DFT results

GGA-PBE predicts that ZrGeSiS6 (P2, no. 3) has a formation enthalpy of -0.54 eV atom⁻¹.
rSCAN gives ScLuAl2O6 (P-3m1, no. 164) (remark: doubtful: it includes the strain energy of another functional's geometry) a formation enthalpy of -3.67 eV atom⁻¹.
GGA-PBE predicts that Co2NiPtCu4 (P4mm, no. 99) has an a-axis length of 2.628 Å, a c of 14.12 Å, a volumetric mass density of 10.66 g/cc and a ⟨dNN⟩ of 2.530 Å.
PET-MAD-S 1.6 (machine-learned potential) gives BaMg4La (F-43m) a mean atomic volume of 31.1 Å³ per atom.
vdW-DF gives WMoS4 (P-6m2, no. 187) ((0001) in-plane biaxial strain of -2.4%) a mean atomic volume of 19.0 Å³ per atom.
GGA-PBEsol gives PtNiSi4 (R-3m, no. 166) (cell parameters taken from CoNiSi4) a N(E) within ~0.2 eV of EF of 0.277 states/eV per atom.
RPBE gives Pt6PbSb (P4/mmm, no. 123) (-1.5% strain applied along the [110] axis) a computed Eg of 0.00 eV.
PBE0@PBE predicts that GeSi15 (Amm2, no. 38) ((010) in-plane biaxial strain of +0.5%) has a computed Eg of 1.77 eV.
GW (G0W0@PBE) gives InYO3 (P3m1) a computed Eg of 3.16 eV. In experiments on InYO3 (P63cm), the band gap is 3.8 eV (powder, diffuse reflectance edge).
PET-OMAD-S (machine-learned potential) predicts that NbMoRu2 (P4/mmm) (-0.75% biaxial strain in the (100) plane) (remark: without LO-TO splitting) has a highest phonon wavenumber at q = 0 (without LO–TO splitting) of 214 1/cm.
SCAN gives fluorite-type TiH2 (+2.4% strain applied along the [111] axis) a N(E) within ~0.2 eV of EF of 0.442 states/eV per atom, a mean Fermi velocity ⟨vF⟩ of 2.067 10⁵ m/s, an E(ε) − E(0) of -1.880 meV per atom and a uniaxial stress σ (positive in tension) of -1.569 GPa.
GGA-PBE gives TiVSi2 (Cmmm, no. 65) (under 8 GPa) a computed Eg of 0.00 eV.
PBE+D3(BJ) gives Sb8Te9 (R-3m, no. 166) (-2% strain applied along the [11-20] axis) a c of 101.1 Å, a volumetric mass density of 6.668 g/cc, a ⟨dNN⟩ of 3.008 Å, a minimum first-shell distance around Te of 2.989 Å, a maximum first-shell Te–neighbour separation r_max of 3.156 Å and a mean lateral strain ε_lat of 0.674 %. Experiment gives unstrained Sb8Te9 (R-3m) a = 4.274, c = 102.69 Å (293 K, diffraction).
SevenNet-l3i5 (machine-learned potential) gives TaPbSe2 (P-6m2, no. 187) (uniaxial [11-20] strain of -3%, laterally clamped) an E(ε) − E(0) of 6.919 meV per atom and a uniaxial stress σ (positive in tension) of -3.591 GPa.
LDA gives In5P3AsSb (R3m, no. 160) a computed Eg of 0.00 eV.
GGA-PBE gives Co4MnC2P (I4/mcm, no. 140) a formation enthalpy of 0.13 eV atom⁻¹.
GGA-PBEsol gives HfTiNb2N4 (P2/m, no. 10) (-1% strain applied along the [010] axis) an a-axis length of 5.340 Å, a cell parameter along the b axis of 3.055 Å, a c of 5.391 Å, a volumetric mass density of 9.354 g/cc, a ⟨dNN⟩ of 2.158 Å and a minimum first-shell distance around Nb of 2.189 Å.
GGA-PBE predicts that δ-MoN (P63mc) has a formation enthalpy of -0.65 eV atom⁻¹. In experiments on MoN (phase not stated), the formation enthalpy is -70 kJ/mol.
r²SCAN predicts that TiV3O8 (Pmmm, no. 47) (remark: doubtful: it includes the strain energy of another functional's geometry) has a formation enthalpy of -2.79 eV atom⁻¹.
rVV10 predicts that Ge2VBiS5 (P3m1, no. 156) (under 6 GPa) has a mean atomic volume of 19.8 Å³ per atom.
GGA-PBEsol gives rutile-type MnF2 ((001) in-plane biaxial strain of +3.6%) (remark: not the ground state; doubtful) a softest optical mode frequency at q = 0 (negative if unstable) of 67.97 1/cm.
r²SCAN predicts that wolframite-type ScNbO4 (P2/c, no. 13) ((001) in-plane biaxial strain of +2%) has a hole eff. mass (directional harmonic avg.) of 2.475 mₑ, an E(ε) − E(0) of 7.950 meV per atom and a mean in-plane stress (negative in compression) of 5.609 GPa.
LDA gives La2RuCoO6 (Fm-3m, no. 225) a net magnetic moment μ of 0.36 Bohr magnetons per atom.
GGA-PBE gives RuNiSi4 (P4/mmm, no. 123) a N(E) within ~0.2 eV of EF of 0.359 states/eV per atom.
GGA-PBE predicts that a sheet of HfMoSe2Te2 has a net magnetic moment μ of 0.05 Bohr magnetons per atom.
GGA-PBEsol predicts that NiMnO3 (R3, no. 146) has a formation enthalpy of -1.39 eV atom⁻¹.
WC predicts that Sr2BiTaO6 (Amm2, no. 38) ((010) in-plane biaxial strain of -1%) has an E(ε) − E(0) of 0.928 meV per atom and a mean in-plane stress (negative in compression) of -0.876 GPa.
EAM (force field) predicts that CoMo (Pm-3m, no. 221) (remark: not the ground state) has a mean atomic volume of 13.7 Å³ per atom.
GGA-PBEsol gives CsO (Immm, no. 71) a mean atomic volume of 25.4 Å³ per atom. In experiments on CsO (Immm), the volume is 26.11 Å³/atom (diffraction).
GGA-PBE predicts that HfTi2SnO8 (Imm2) has an a-axis length of 6.702 Å, a cell parameter along the b axis of 6.748 Å, a c of 6.206 Å, a volumetric mass density of 6.164 g/cc and a ⟨dNN⟩ of 1.983 Å.
HSE03 predicts that an isolated sheet of InTaS2Se2 (remark: doubtful) has an EA of 5.21 eV.
GGA-PBEsol predicts that FePtNi (P3m1, no. 156) ((0001) in-plane biaxial strain of +3%) has an εzz (z normal to the (0001) plane) of -2.105 %.